Chevrel-phase Mo3Te4, -2% uniaxial strain along [0001] by r²SCAN → volume 26.3 Å³ per atom [experimental value: unstrained Mo3Te4 (R-3): volume = 24.94 Å³/atom (293 K, diffraction)]
zinc blende MgSe, +3% biaxial strain in the (001) plane by LDA → volume 25.6 Å³ per atom
thortveitite-type In2Si2O7, -1.6% uniaxial strain along [001] by r²SCAN → volume 12.0 Å³ per atom [experimental value: unstrained In2Si2O7 (C2/m): volume = 11.89 Å³/atom (300 K, diffraction)]
Au4CrTa7 (space group I4mm) by PBEsol → volume 16.9 Å³ per atom
GaAg2Mg6 (space group P-3m1) by r²SCAN → volume 19.3 Å³ per atom
C10H12P2O4 (space group P-1) by r2SCAN+D3(BJ) → volume 10.5 Å³ per atom
Al5IrHf2 (space group C2/m) by r²SCAN → volume 16.8 Å³ per atom
HgCuAgGeSe4 (space group Ama2) by PBEsol → volume 24.4 Å³ per atom
V6GeGa (space group Pm-3), at 6 GPa by PET-OMat-S (machine-learned potential) → volume 13.1 Å³ per atom
VRh3 (space group Pm-3m), +0.8% biaxial strain in the (001) plane by r2SCAN+rVV10 → volume 13.5 Å³ per atom [experimental value: unstrained VRh3 (Pm-3m): volume = 13.66 Å³/atom (diffraction)]
NiCo5MoTa (space group P4/mmm) by PBEsol → volume 11.4 Å³ per atom
FeRu2LaO6 (space group R3), -1.2% biaxial strain in the (0001) plane by PBEsol (remark: doubtful) → volume 11.2 Å³ per atom